Computed values

| formula | symmetry | system | measured | method | remark | result |
|---|---|---|---|---|---|---|
| NaNbO6SrTi | F-43m | - | - | BEEF-vdW | - | ΔHf -2.9 eV per atom |
| monoclinic CaGe2O5 | - | +1.2% biaxial strain in the (100) plane | - | PBEsol+D3 | - | calculated electronic band gap 2.4 eV |
| Hg2MgSe4Zn | Fmm2 | - | - | PBEsol | - | E − E(I-4 ordering) 2.050 meV per atom |
| Ag2GeO4Sr | I222 | - | - | r2SCAN | - | energy at which optical absorption first reaches 10 per micrometre 3.284 eV; reflectance at 589 nm 15.05 %; index of refraction n for 589 nm light 2.257; imaginary part of the refractive index at 589 nm 0.139; index of refraction n for 193 nm light 1.730; imaginary part of the refractive index at 193 nm 0.824 |
| In2Ni3 | P-3m1 | - | - | PBEsol | - | V/N 15 A^3/atom |
| lithium bismuthate | R3c | - | LiBiO3 (Pccn): optical gap = 1.63 eV (diffuse reflectance) | r2SCAN | - | calculated direct band gap 1.245 eV |
| AsClSe | P21/m | - | - | HSEsol | - | calculated direct band gap 1.625 eV; median optical excitation energy 4.281 eV |
| CaPb2Te3 | P-3m1 | on the lattice of SrPb2Te3 | - | N12-SX | - | calculated electronic band gap 1.7 eV |
| Zr4NiSi4 | C2/m | - | - | AM05 | - | electronic DOS in a window of about ±0.2 eV centered on the Fermi energy 0.559 states/eV per atom |
| PrNi5 | P6/mmm | +2.4% biaxial strain in the (0001) plane, other dimensions held | - | PBEsol | - | average in-plane stress (tensile positive) 5.957 GPa |
| NiPt7 | Fm-3m | -3% uniaxial strain along [111] | - | MACE-MPA-0 (machine-learned potential) | - | V/N 15 A^3/atom |
| Pb4CaO5 | I4/m | - | - | PBEsol | - | lowest optical-branch frequency at the BZ center (negative for an imaginary mode) -25.97 1/cm |
| Fe3Mn3Pt2 | R-3m | at 1.5 GPa | - | r2SCAN | not the ground state | net spin moment 2.6 μ_B/atom |
| Co2FePt2 | Imm2 | - | - | PET-OMat-S (machine-learned potential) | - | ΔHf -0.1 eV per atom |
| Mg3Mn2Ni | P4/mmm | on the lattice of Mn2NiAl3 | - | PBEsol | - | electronic DOS in a window of about ±0.2 eV centered on the Fermi energy 0.583 states/eV per atom; spin polarization P close to the Fermi level -38.98 %; maximum atom-resolved spin moment 2.661 Bohr magnetons; magnetocrystalline anisotropy energy (positive for an easy axis) 0.043 meV per atom; magnetocrystalline anisotropy constant K (K > 0 for an easy axis) 0.554 MJ/m³; orbital part of the moment on the most strongly magnetic element 0.021 Bohr magnetons |
| C12H4I4O2S4 | P-1 | -1% biaxial strain in the (100) plane | unstrained C12H4I4O2S4 (P-1): volume = 17.76 Å³/atom (300 K, diffraction) | rVV10 | - | V/N 16 A^3/atom |
| IrPd2AgO6 | R3 | - | - | r2SCAN | - | electronic DOS in a window of about ±0.2 eV centered on the Fermi energy 0.567 states/eV per atom |
| AlB3N3P | P-6m2 | - | - | rev-vdW-DF2 | - | median optical excitation energy 4.685 eV |
| Cd2HgSe2Te | Cm | - | - | PET-OMat-S (machine-learned potential) | - | V/N 32 A^3/atom |
| V4AlB5 | Amm2 | at 3 GPa | - | r2SCAN | - | maximum distance from V to its first-shell neighbors 2.366 Å; volume strain εV -1.315 % |
| ScAl2 | P6/mmm | - | ScAl2 (Fd-3m): formation enthalpy = -141.6 kJ/mol (reaction calorimetry) | HSE06 | doubtful: it includes the strain energy of another functional's geometry | ΔHf -0.5 eV per atom |
| TiPtS4 | I41md | - | - | GFN1-xTB (tight binding) | - | V/N 18 A^3/atom |
| Pb2Sn2Te5Zn | R3m | - | - | PBEsol | - | crystallographic density Dx 7.456 g cm⁻³; average nearest-neighbor distance ⟨dNN⟩ 3.073 Å; a 4.396 Å; unit-cell parameter c 54.09 Å; mean bond length between the Zn site and its 6 nearest neighbours 2.931 Å |
| C2Cr3Ga | P63/mmc | -0.5% uniaxial strain along [11-20] | - | HSEsol | - | electronic DOS in a window of about ±0.4 eV centered on the Fermi energy 0.269 states/eV per atom; spin polarization P close to the Fermi level 25.31 %; maximum atom-resolved spin moment 2.118 Bohr magnetons |